formula & space group & case & theory & remark & result & experiment \\
\hline
NbTiN$_{2}$(001) slab & I4$_{1}$/amd & 6.4 Å film & optB88-vdW & doubtful & E$_{vac}$ − E$_{F}$ 3.20 eV & - \\
SbAsP$_{2}$ & P1 & 2D form, 4 layers & PBE+D3 & doubtful & E$_{vac}$ − E$_{F}$ 3.80 eV & - \\
zinc oxide(10-10) slab & - & 11.2 Å film & PBE+D3(BJ)+U & - & ionization potential 6.18 eV & ionisation energy 7.82 eV ((10-10) face) \\
aluminum nitride & - & - & GGA-PBE & - & bulk modulus B$_{0}$ 193 GPa & bulk modulus 201 GPa (ceramic, hot pressed, 1% porosity) \\
WTaN$_{2}$ & Pmm2 & F$_{\mathrm{N}}$ (next to 4 Ta and 2 W), 25% F & GGA-PBEsol & - & density of states within about 0.4 eV of the Fermi energy 0.502 states/eV per atom & - \\
RuWO$_{4}$ & P-42$_{1}$m & P$_{\mathrm{O}}$ (next to 2 Ru and 1 W), 1 in 16 & optB86b-vdW & - & density of states within about 0.4 eV of the Fermi energy 0.283 states/eV per atom & - \\
Ca$_{6}$As$_{2}$Cl$_{3}$Br$_{3}$ & P-4m2 & I$_{\mathrm{Cl}}$ (site 2 of 2), 1 in 6 & SevenNet-l3i5 (machine-learned potential) & - & ΔE$_{sub}$ 1.19 eV & - \\
Al$_{2}$ScGaO$_{6}$ & R3 & - & WC & - & calculated largest E$_{g}$ near the Fermi energy 4.589 eV; calculated ε(lowest unoccupied) − ε(highest occupied) 4.589 eV & - \\
InAl$_{3}$AsBi$_{3}$ & Cm & - & GGA-PBEsol & - & shortest interatomic distance 2.479 Å & - \\
ReMoS$_{4}$ & Pmma & 2D form, 2 layers & PBE+D3(BJ) & - & E$_{vac}$ − E$_{F}$ 4.39 eV & - \\
Ga$_{3}$NO$_{3}$ & R-3m & neutral V$_{\mathrm{Ga}}$ (next to 6 O), 28-atom cell & RPBE & - & calculated largest E$_{g}$ near the Fermi energy 2.017 eV; calculated ε(lowest unoccupied) − ε(highest occupied) 0.000 eV & - \\
Ba2HfO4 & I4/mmm & - & GGA-PBEsol & - & lattice parameter a 4.150 Å; c 13.40 Å & - \\